Relaxed structures from a DFT study of Ta on Ga's site in GaAs (F-43m)

They can include metastable forms and reference structures, such as a clean host or a free molecule. Learned potentials proposed many of the starting structures, and made any amorphous part.

A periodic cell (As27Ga26Ta, charge -2, net moment 2 μB), relaxed in DD-RSH-CAM with forces of up to 0.15 eV/Å left:
54
Lattice="-8.502 0 8.502 0 8.502 8.502 -8.502 8.502 0" pbc="T T T"
As -4.255 4.278 4.231
As -7.082 7.142 4.184
As -9.924 9.936 4.228
Ga -8.461 2.967 5.61
Ga -5.67 5.729 5.626
Ga -8.485 8.524 5.646
Ga -2.83 2.861 5.658
Ga -2.036 7.792 6.444
As -7.047 4.311 7.075
As -4.269 7.039 7.13
As -9.919 7.115 7.07
As -12.761 9.934 7.066
As -7.069 9.949 7.069
As -9.924 12.805 7.064
Ga -5.712 2.807 8.512
Ga -11.378 2.967 8.524
Ga -8.495 5.704 8.493
Ga -11.341 8.523 8.505
Ga -5.65 8.526 8.489
Ga -8.509 11.371 8.48
Ga -11.425 14.081 8.587
As -9.958 15.631 9.79
As -9.913 4.31 9.94
As -12.804 7.144 9.911
As -7.066 7.113 9.918
As -15.634 9.837 9.86
As -9.917 9.948 9.921
As -4.241 9.963 9.91
As -7.099 12.819 9.89
As -12.776 12.631 9.995
Ga -8.478 2.809 11.279
Ga -11.361 5.729 11.318
Ga -8.494 8.524 11.335
Ga -2.822 8.494 11.298
Ga -5.686 11.376 11.303
Ga -14.167 14.14 11.323
Ga -8.555 14.269 11.26
Ga -14.09 8.682 11.405
Ga -11.391 11.216 11.471
As -9.85 7.035 12.715
As -7.077 9.96 12.748
As -15.492 12.629 12.715
As -9.927 12.814 12.679
As -12.76 15.611 12.729
As -12.503 9.657 12.986
Ga -14.018 11.214 14.099
Ga -16.899 14.08 14.066
Ga -5.689 8.492 14.167
Ga -11.336 14.18 14.155
As -10.184 10.278 15.303
As -15.699 15.633 15.535
As -12.812 12.816 15.566
Ta -8.777 8.739 16.713
Ga -14.23 14.27 16.94

A periodic cell (As27Ga26Ta, charge -4), relaxed in DD-RSH-CAM with forces of up to 0.11 eV/Å left:
54
Lattice="-8.502 0 8.502 0 8.502 8.502 -8.502 8.502 0" pbc="T T T"
Ga -2.293 2.288 0.504
As -7.141 7.174 4.102
As -4.282 4.303 4.205
As -9.937 9.967 4.195
Ga -2.846 2.879 5.641
Ga -5.733 5.763 5.554
Ga -8.514 8.532 5.625
Ga -7.979 2.282 6.196
Ga -2.25 7.933 6.232
As -9.941 7.092 7.045
As -7.014 4.352 7.069
As -4.327 7.005 7.106
As -12.789 9.964 7.054
As -7.073 9.952 7.053
As -9.931 12.826 7.058
Ga -8.505 5.695 8.482
Ga -11.358 8.53 8.477
Ga -5.674 8.514 8.489
Ga -8.513 11.371 8.476
Ga -5.665 2.911 8.57
Ga -11.36 14.185 8.599
As -15.806 9.983 9.683
As -9.907 15.805 9.725
As -12.884 7.174 9.849
As -7.144 12.889 9.847
As -7.06 7.072 9.925
As -9.932 9.951 9.918
As -9.919 4.356 9.973
As -4.328 9.901 10.007
As -12.673 12.695 10.025
Ga -14.268 8.764 11.223
Ga -8.419 2.913 11.321
Ga -11.434 5.764 11.258
Ga -8.496 8.511 11.314
Ga -5.732 11.438 11.259
Ga -8.697 14.253 11.252
Ga -11.363 16.922 11.343
Ga -14.123 14.146 11.367
Ga -11.291 11.302 11.543
As -9.875 6.999 12.661
As -6.977 9.894 12.664
As -12.661 9.71 12.828
As -15.464 12.694 12.816
As -12.656 15.473 12.834
As -9.672 12.636 12.862
Ga -16.887 14.183 14.134
Ga -14.144 16.917 14.133
Ga -13.948 11.301 14.198
Ga -11.276 13.94 14.213
As -10.531 10.502 14.953
As -15.764 15.805 15.591
As -12.627 12.636 15.816
Ta -9.124 9.113 16.369
Ga -14.238 14.251 16.798

A periodic cell (As27Ga26Ta, charge -3, net moment 1 μB), relaxed in DD-RSH-CAM with forces of up to 0.16 eV/Å left:
54
Lattice="-8.502 0 8.502 0 8.502 8.502 -8.502 8.502 0" pbc="T T T"
Ga -2.62 2.551 0.303
Ga -5.708 2.923 2.784
As -7.128 7.152 4.133
As -4.264 4.294 4.225
As -9.918 9.955 4.234
Ga -5.705 5.751 5.577
Ga -8.498 8.513 5.646
Ga -2.827 2.878 5.659
Ga -8.194 2.594 5.83
Ga -2.23 7.948 6.255
As -7.002 4.32 7.079
As -4.306 7.011 7.127
As -9.915 7.078 7.072
As -7.071 9.928 7.079
As -12.748 9.952 7.073
As -9.917 12.821 7.072
Ga -8.497 5.664 8.494
Ga -11.338 8.51 8.494
Ga -5.676 8.495 8.514
Ga -8.507 11.36 8.482
Ga -14.154 11.375 8.555
Ga -11.349 14.173 8.606
As -15.784 9.958 9.706
As -9.905 15.83 9.704
As -7.051 7.037 9.938
As -12.855 7.152 9.863
As -9.906 9.926 9.92
As -7.126 12.852 9.864
As -9.914 4.32 9.985
As -4.327 9.869 10.045
As -12.673 12.681 10.026
Ga -14.254 8.713 11.24
Ga -8.642 14.283 11.209
Ga -11.412 5.75 11.284
Ga -8.475 8.492 11.317
Ga -16.935 11.379 11.334
Ga -14.113 14.127 11.38
Ga -11.321 16.927 11.367
Ga -11.307 11.245 11.508
As -9.857 7.004 12.685
As -6.943 9.864 12.669
As -12.65 9.677 12.841
As -15.463 12.678 12.819
As -9.722 12.671 12.79
As -12.652 15.47 12.842
Ga -16.88 14.17 14.146
Ga -13.979 11.246 14.187
Ga -11.254 13.964 14.24
Ga -14.122 16.925 14.18
As -10.526 10.532 14.941
As -15.782 15.823 15.598
As -12.682 12.654 15.779
Ta -9.098 9.176 16.388
Ga -14.269 14.269 16.849

A periodic cell (As27Ga26Ta, charge -1, net moment 1 μB), relaxed in DD-RSH-CAM:
54
Lattice="-8.502 0 8.502 0 8.502 8.502 -8.502 8.502 0" pbc="T T T"
Ga -0.01 2.863 2.858
As -4.253 4.255 4.249
As -7.089 7.089 4.238
As -9.93 9.913 4.226
Ga -8.499 2.862 5.636
Ga -2.85 2.806 5.652
Ga -5.668 5.685 5.665
Ga -8.508 8.511 5.651
Ga -8.51 14.154 5.681
As -7.084 4.267 7.078
As -9.924 7.097 7.078
As -4.242 7.088 7.088
As -12.777 9.913 7.072
As -7.083 9.917 7.082
As -9.933 12.725 7.071
Ta -8.505 0.084 8.497
Ga -5.65 2.855 8.495
Ga -8.505 5.679 8.498
Ga -11.353 8.511 8.493
Ga -5.655 8.51 8.506
Ga -8.503 11.335 8.501
Ga -2.859 11.356 8.503
Ga -5.684 14.147 8.496
Ga -11.322 14.151 8.501
As -9.927 4.268 9.919
As -12.767 7.089 9.909
As -7.086 7.096 9.92
As -9.923 9.917 9.919
As -4.23 9.912 9.929
As -7.072 12.725 9.931
As -12.758 12.772 9.918
As -9.862 15.551 9.861
As -15.554 9.994 9.964
Ga -11.342 5.685 11.333
Ga -5.659 5.689 11.346
Ga -14.161 8.521 11.342
Ga -8.5 8.51 11.349
Ga -5.656 11.305 11.349
Ga -11.335 11.352 11.328
Ga -8.501 14.151 11.319
Ga -11.292 16.933 11.291
As -12.757 9.947 12.749
As -9.926 12.777 12.748
As -12.756 15.638 12.749
As -9.92 7.089 12.761
As -7.076 9.911 12.774
As -15.587 12.777 12.754
Ga -11.353 8.521 14.155
Ga -14.177 11.352 14.172
Ga -11.351 14.192 14.153
Ga -14.215 16.932 14.213
As -9.964 9.996 15.531
As -12.751 12.772 15.579
As -15.646 15.549 15.643

A periodic cell (As27Ga26Ta, charge -1, net moment 3 μB), relaxed in DD-RSH-CAM:
54
Lattice="-8.502 0 8.502 0 8.502 8.502 -8.502 8.502 0" pbc="T T T"
As -4.254 4.254 4.248
As -7.086 7.089 4.24
As -9.927 9.921 4.239
Ga -2.851 8.496 5.649
Ga -2.837 2.83 5.667
Ga -5.675 5.676 5.669
Ga -8.502 8.509 5.655
As -7.088 4.25 7.085
As -9.926 7.096 7.079
As -4.245 7.084 7.085
As -12.768 9.921 7.077
As -7.082 9.926 7.078
As -9.923 12.76 7.081
Ta -8.529 0.096 8.476
Ga -8.506 5.676 8.498
Ga -11.351 8.509 8.502
Ga -5.66 8.509 8.496
Ga -14.17 11.34 8.517
Ga -8.504 11.344 8.5
Ga -11.327 14.177 8.516
As -9.918 4.25 9.917
As -12.765 7.089 9.918
As -7.084 7.095 9.918
As -9.927 9.926 9.92
As -4.241 9.918 9.923
As -12.758 12.76 9.912
As -7.083 12.76 9.92
As -9.895 15.575 9.909
As -15.533 9.933 9.977
Ga -11.335 5.676 11.328
Ga -5.668 5.669 11.335
Ga -8.508 8.509 11.341
Ga -16.989 11.342 11.34
Ga -11.346 11.345 11.345
Ga -5.67 11.33 11.332
Ga -8.513 14.172 11.332
Ga -11.318 16.977 11.317
Ga -14.156 8.509 11.352
As -15.59 12.759 12.748
As -9.918 7.084 12.757
As -12.749 9.923 12.756
As -7.08 9.918 12.759
As -9.921 12.761 12.754
As -12.754 15.604 12.752
Ga -14.159 11.345 14.161
Ga -8.512 11.351 14.151
Ga -16.99 14.175 14.176
Ga -11.341 14.167 14.165
Ga -14.191 16.977 14.186
As -10.007 9.977 15.494
As -12.752 12.763 15.589
As -15.601 15.576 15.607
Ga -11.351 11.35 16.992
Ga -14.178 14.174 16.992
